## sodium bismuth sulfide (NaBiS<sub>2</sub>) (Fdd2)
HSE06@PBE results
calculated energy band gap: 1.31 eV
experiment: NaBiS2 (alloy, Fm-3m): band gap 1.4 eV (nanostructure, optical absorption)

## Pr-Cr-Cu compound Pr<sub>3</sub>CrCu<sub>2</sub> (I4<sub>1</sub>/amd)
DFT-PBE results
a: 9.343 angstrom
c-axis lattice parameter: 13.03 angstrom